Calculated properties

Measurements on K2Mn(SO4)2(H2O)2 (phase not stated) find a formation enthalpy of -743.7 kcal/mol, or -1.697 eV/atom (298 K). We ran r²SCAN on K2Mn(SO4)2·2H2O (P-1) and found that its formation enthalpy is -1.64 eV/atom.
In the lab, ZnMn2O4 (I41/amd) shows a formation enthalpy of -1.9796 eV/atom (hetaerolite, 298.15 K). When ZnMn₂O₄ (I4₁/amd) is calculated with rev-vdW-DF2, the formation enthalpy is -1.75 eV/atom.
In the lab, Mg2Ge (Fm-3m) shows a formation enthalpy of -115 kJ/mol. When antifluorite Mg₂Ge (Fm3̄m) is calculated with r²SCAN, the formation enthalpy is -0.35 eV/atom.
Measurements on ZnWO4 (P2/c) find a formation enthalpy of -1231 kJ/mol, or -2.126 eV/atom (298 K, Kubaschewski's thermochemical tables). We ran r²SCAN, corrected for spin-orbit coupling on ZnWO4 (P2/c) and found that its formation enthalpy is -2.13 eV/atom.
In experiments on Cs2SO4 (Pnma), the formation enthalpy is -1443 kJ/mol (orthorhombic). When Cs₂SO₄ (Pnma) is calculated with GGA-PBEsol, the formation enthalpy is -1.97 eV/atom.
When NiF2 (P42/mnm) is measured, the formation enthalpy is -667 kJ/mol (298 K). We ran OFR2 on rutile NiF2 (P42/mnm) and found that its formation enthalpy is -1.85 eV/atom.
We ran r²SCAN+D4 on RbSn2Br5 (I4/mcm) and found that its formation enthalpy is -1.16 eV/atom.
In experiments on CaSi2O5 (P-1), the formation enthalpy is -2483 kJ/mol (by high-temperature oxide melt calorimetry). We ran optB88-vdW on monoclinic CaSi₂O₅ and found that its formation enthalpy is -3.09 eV/atom.
When Gd₂CuO₄ (I4/mmm) is calculated with GGA-PBE, the formation enthalpy is -2.61 eV/atom.
As measured, ZrCl2 (phase not stated) has a formation enthalpy of -124 kcal/mol. We ran PBE+D3 on 3R-ZrCl2 (R3m) and found that its formation enthalpy is -1.83 eV/atom.
We ran B3LYP on YbAl2 (Fd-3m) and found that its formation enthalpy is -0.41 eV/atom.
In experiments on ZnFe2O4 (Fd-3m), the formation enthalpy is -1171.9 kJ/mol (franklinite, 298 K). We ran r²SCAN+D3 on spinel ZnFe2O4 (Fd-3m) and found that its formation enthalpy is -1.65 eV/atom.
We ran vdW-DF-cx on Cs₂CdGe₃S₈ (P2₁2₁2₁) and found that its formation enthalpy is -0.74 eV/atom.
In the lab, YIr2 (Fd-3m) shows a formation enthalpy of -178 kJ/mol (give or take 0.029, by direct-synthesis calorimetry). We ran r²SCAN+D4 on C15 YIr₂ and found that its formation enthalpy is -0.86 eV/atom.
We ran BLYP on LiGdF4 (I41/a) and found that its formation enthalpy is -3.86 eV/atom.
When TlBiTe₂ (R3̄m) is calculated with LAK, the formation enthalpy is -0.31 eV/atom.